Computed values

A neutral vacant Te site (VTe) (3-fold site) in GeSb2Se2Te2 [R3m] (28-atom cell, from the pure elements) was studied in vdW-DF2 (remark: doubtful: it includes the strain energy of another functional's geometry), where its defect formation enthalpy ΔH_f equals 1.72 eV.

FeB-type HfSi was studied in r2SCAN, where its a-axis length equals 6.866 Å, its b-axis lattice constant equals 3.773 Å and its c-axis lattice parameter equals 5.225 Å. Experiment gives HfSi (Pnma) a = 6.889, b = 3.772, c = 5.223 Å (diffraction, on the paper's own axes).

Within MACE-MPA-0 (machine-learned potential), the (11-20) facet of Ga4AlN3P2 [R3m] (6.8 Å film) is found to have a surface energy σ of 0.58 J m⁻².

The (010) facet of TaNbO5 [P21/m] (5.7 Å film) was studied in PBEsol, where its electron affinity equals 3.92 eV.